First-principles data

r2SCAN0 gives FeTe2O5Br (P2_1/c) a net spin moment of 0.0 μB/atom.

vdW-DF3-opt2 gives sodium trihydrogen selenite (P2_1/c) an E_form of -1.1 eV per atom. In the lab, NaH3Se2O6 (P21/c) shows a formation enthalpy of -1316.6 kJ/mol (single crystal, 298.15 K, solution/reaction calorimetry).

PBE+D3 gives alpha-Bi2O2(SeO3) (Aem2) an E_form of -1.2 eV per atom. In experiments on it, the formation enthalpy is -959.49 kJ/mol (298.15 K, determinations scatter widely, none recommended, calorimetry).

DFT (r2SCAN) gives YAG garnet an a-axis lattice constant of 12.011 Å. When it is measured, a = 12 Å (cubic).

r2SCAN0 gives praseodymium calcium oxyborate (Cm) an optical permittivity ε_opt of 2.82.

DFT (PBEsol) gives Ag2GeS3 (Cmc2_1) an a-axis lattice constant of 11.671 Å, a lattice parameter b of 6.904 Å and a lattice parameter c of 6.438 Å. In experiments on it, a = 11.788, b = 7.075, c = 6.343 Å (300 K, synchrotron powder XRD, on the paper's own axes).

DFT (LDA) gives WTe2 (Pmn21) an E_form of -0.1 eV per atom. In the lab, WTe2 (Pmn21) shows a formation enthalpy of -38 kJ/mol (single crystal, 298.15 K, fluorine combustion calorimetry).

HSE06+D3 predicts that orthorhombic heptachromium tricarbide has a V/N of 10 Å³/atom. Experiment gives it a volume of 9.63 Å³/atom (diffraction).

r2SCANh predicts that sulvanite VCu3S4 (P-43m) has a V/N of 20 Å³/atom. Experiment gives it a volume of 19.59 Å³/atom (diffraction).

hybrid DFT (HSE06) gives potassium hydroxide (P2_1/c) an a-axis lattice constant of 5.748 Å, a lattice parameter b of 3.956 Å, a lattice parameter c of 7.926 Å and a lattice angle β of 110.69 deg. In the lab, it shows a = 5.947 Å (77 K, neutron powder diffraction, on the paper's own axes).

DFT (PBEsol) predicts that LaIr2 (Fd-3m) has a V/N of 19 Å³/atom. In experiments on LaIr2 (Fd-3m), the volume is 18.92 Å³/atom (diffraction).

DFT (PBEsol) gives rutile NiF2 (P42/mnm) a shear modulus (isotropic average) of 42.1 GPa, a Young's modulus of a randomly oriented polycrystal of 114 GPa, a Poisson's ratio (polycrystalline average) of 0.349, an elastic stiffness constant C11 of 147 GPa, an elastic stiffness constant C12 of 115 GPa and an elastic stiffness constant C13 of 99.0 GPa. In the lab, NiF2 (P42/mnm) shows a shear modulus of 45.9 GPa (rutile, 300 K, Hill average from single-crystal elastic constants, ultrasonic pulse), a Poisson's ratio of 0.331 (rutile, 300 K, Hill average from single-crystal elastic constants, ultrasonic pulse), a C11 of 145 GPa (300 K, ultrasonic pulse superposition), a C12 of 110.4 GPa (300 K, ultrasonic pulse superposition) and a C13 of 90.9 GPa (300 K, ultrasonic pulse superposition).

revPBE+D3 gives spinel cadmium chromium selenide (Fd-3m) (remark: D3 may have made this false) an E_form of -0.6 eV per atom.

DFT (PBEsol) gives ZnHo2BaO5 (Pnma) (remark: 4f levels left out) a calculated band gap Eg of 3.1 eV.

DFT (PBE) predicts that cesium tin iodide (Pnma) (remark: it relaxed far from the starting structure) has a V/N of 49 Å³/atom. In the lab, it shows a volume of 43.59 Å³/atom (300 K, diffraction).

optB86b-vdW predicts that CdCl2-type nickel chloride has a μ_spin(Ni) of 1.45 Bohr magnetons. When it is measured, the ordered moment is 2.11 μB (for Ni).

DFT (PBEsol) predicts that Cs2HgSe2 (Pbam) has a V/N of 40 Å³/atom. As measured, Cs2HgSe2 (Pbam) has a volume of 39.83 Å³/atom (100 K, diffraction).

r2SCAN0 gives Ba4Ge3S9Cl2 (P6_3) a V/N of 28 Å³/atom. When it is measured, the volume is 27.96 Å³/atom (293 K, diffraction).

optB86b-vdW predicts that Ag2Gd (I4/mmm) (remark: in its own antiferromagnetic order) has a net spin moment of 0.0 μB/atom.

HISS predicts that AgTaO3 (R3c) (on the r2SCAN structure) has a calculated band gap Eg of 4.2 eV.

r2SCAN+D4 gives inverse perovskite lithium barium fluoride an E_form of -3.8 eV per atom.

SCAN gives copper diphosphide (P2_1/c) an E_form of -0.2 eV per atom. In the lab, it shows a formation enthalpy of -29 kcal/mol (298 K).

G0W0@HSE06 predicts that rock-salt CaO (Fm-3m) (on the r2SCAN structure) has a calculated minimum direct band gap of 7.34 eV. Experimentally, it has a smallest direct gap of 7.08 eV (assigned to Γ though others put the least direct gap at X, at an unstated temperature).

optB86b-vdW gives β-ferrous sulfate an a-axis lattice constant of 8.745 Å, a lattice parameter b of 6.739 Å and a lattice parameter c of 4.802 Å. Experimentally, it has a = 8.704, b = 6.801, c = 4.787 Å (293 K, diffraction, on the paper's own axes).